First-principles data

According to DFT (PBEsol), V5Mo [P-3m1] (+2.4% biaxial strain in the (0001) plane) has an average volume per atom of 13.5 Å³ per atom.
At the DFT (r2SCAN) level, β-tungsten ((001) plane strained biaxially by -1.5%) shows an average DOS within approximately ±0.2 eV of the Fermi level of 0.285 states/eV per atom, an E_strain of 17.02 meV atom⁻¹ and a mean in-plane stress σ∥ (positive = tensile) of -11.57 GPa.
At the HSE03 level, Hf3VC4 [Pm-3m] shows an average DOS within approximately ±0.2 eV of the Fermi level of 0.253 states/eV per atom.
At the DFT (PBEsol) level, orthorhombic Ti₄Co₃Cu [Pmmm] (+4.5% shear deformation between [100] and [010]) (remark: without LO-TO splitting) shows a highest optical phonon frequency at Γ of 309 cm⁻¹.
In experiments on unstrained LiNbO3 (R-3), the volume is 11.26 Å³/atom (diffraction). According to DFT (r2SCAN), ilmenite lithium niobate ((0001) plane strained biaxially by +0.5%) has an average volume per atom of 11.2 Å³ per atom.
At the PET-MAD-S 1.6+D3(BJ) (machine-learned potential) level, trigonal Cu₂TiF₆ [P3̄1m] (remark: without LO-TO splitting) shows a highest optical phonon frequency at Γ of 520 cm⁻¹.
According to DFT (PBEsol), rhombohedral Au₂PtZn₄ [R3̄m] has an elastic modulus C33 of 201.9 GPa, an elastic modulus C44 of 26.60 GPa, a ν (Hill average) of 0.379, an aggregate compressional wave velocity VP of 3.727 km s⁻¹, a speed of sound (shear waves, polycrystal) of 1.647 km s⁻¹ and a Debye temperature ΘD from the average sound velocity of 219.9 K.
According to r²SCAN+rVV10, orthorhombic MgZn₃Te₃Se [Amm2] has an average volume per atom of 27.9 Å³ per atom.
According to DFT (PBEsol), tetragonal Ag₂NiAl₃ [P4/mmm] (lattice fixed to that of Rh₂NiAl₃) has an average DOS within approximately ±0.2 eV of the Fermi level of 0.175 states/eV per atom, a Drude plasma energy ħω_p averaged over directions of 6.694 eV, a basal-plane Drude plasma energy ħω_p of 6.933 eV, an ωp ∥ c of 6.188 eV, a direction-averaged ρλ of 12.71 10⁻¹⁶ Ω m² and a bulk resistivity × MFP, basal plane of 11.96 10⁻¹⁶ Ω m².
At the DFT (PBEsol) level, tetragonal ScInAl₂N₄ [P4̄m2] ((001) plane strained biaxially by +1.6%) shows an E_strain of 3.344 meV atom⁻¹ and a mean in-plane stress σ∥ (positive = tensile) of 2.628 GPa.
At the r²SCAN+rVV10 level, rhombohedral Hg₄CdSeTe₄ [R3m] (+1.2% shear deformation between [112̄0] and [0001]) shows a computed band gap of 0.00 eV.
According to hybrid DFT (HSE06), rhombohedral SrLaPSe [R3m] (+1.6% biaxial strain parallel to (0001), zero out-of-plane strain) has a computed band gap of 1.70 eV.
According to DFT (r2SCAN), cubic Sc₃FeO [Pm3̄m] ((111) plane strained biaxially by -1.5%) (remark: without LO-TO splitting) has a highest optical phonon frequency at Γ of 481 cm⁻¹.
According to HISS, trigonal ScIn₆GaN₈ [P3m1] has a computed band gap of 1.84 eV.
Experiment gives ScVO4 (I41/amd) a = 6.78, c = 6.135 Å (powder) and a density of 3600 kg/m³. According to DFT (r2SCAN), zircon scandium vanadate has an a-axis lattice constant of 6.798 angstrom, a cell parameter along the c axis of 6.132 angstrom, a volumetric mass density of 3.748 g/cc, a nearest-neighbor distance averaged over all atoms of 1.778 angstrom and a minimum distance from V to any other atom of 1.707 angstrom.
According to BEEF-vdW, orthorhombic La₂ZnSi [Amm2] (lattice fixed to that of La₂AlSi) has an average DOS within approximately ±0.2 eV of the Fermi level of 0.996 states/eV per atom and an average Fermi velocity of 2.131 10⁵ m/s.